Simulation summary

PET-MAD-S 1.6 (machine-learned potential) gives V2In4O7 in P-3m1, trigonal a C44 of 9.98 GPa, a VRH Poisson's ratio of 0.367, a longitudinal wave velocity of the polycrystalline aggregate of 3.442 km/s, a polycrystalline transverse sound velocity of 1.577 km/s and a ΘD (elastic) of 203.3 K.

GGA-PBEsol predicts that SnBa3S5 in I4/mcm, tetragonal (ε_biax = +1% in the (001) plane) has a cell volume per atom of 28.2 A^3/atom.

DFT-LDA predicts that a 2D sheet of carbon (in-plane strain: -1.2%, biaxial) (remark: doubtful) has a work function of 4.49 eV.

PET-OMAD-S (machine-learned potential) predicts that MgS in P63mc has a cell volume per atom of 22.5 A^3/atom. Measurements on MgS (Fm-3m) find a volume of 17.61 Å³/atom (diffraction).

r2SCAN meta-GGA predicts that Ti2HfCN2 in I4/mmm (-3% uniaxial strain along [001]) has an average transverse strain of 0.596 %.

PBE+D3(BJ) gives NbSnTe4 in P3m1 a formation energy per atom of -0.19 eV/atom.

DFT-LDA gives RuCo2Si in Fm-3m, cubic a cell volume per atom of 11.2 A^3/atom.

GGA-PBEsol predicts that NiSi2 in Fm-3m (-3% uniaxial strain along [110]) has a theoretical energy gap of 0.00 eV.

GGA-PBEsol predicts that Co6NbTi in P-6m2, hexagonal (+1.5% [0001]/[1-100] shear strain) has a D(E) averaged from about 0.2 eV below to about 0.2 eV above EF of 1.167 states/eV per atom, a maximum atom-resolved spin moment of 0.000 μB, an energy difference ΔE with respect to the unstrained lattice of 0.905 meV/atom and a shear stress of 1.676 GPa.

r2SCAN meta-GGA gives cubic perovskite lead metastannate a VRH Poisson's ratio of 0.274, a longitudinal wave velocity of the polycrystalline aggregate of 5.732 km/s, a polycrystalline transverse sound velocity of 3.200 km/s and a ΘD (elastic) of 446.1 K.

GGA-PBEsol predicts that FeSi-type BeAu has a formation energy per atom of -0.21 eV/atom.

r2SCAN meta-GGA gives GeSiCSn in Cm, monoclinic (at p = 5 GPa) a D(E) averaged from about 0.2 eV below to about 0.2 eV above EF of 0.280 states/eV per atom.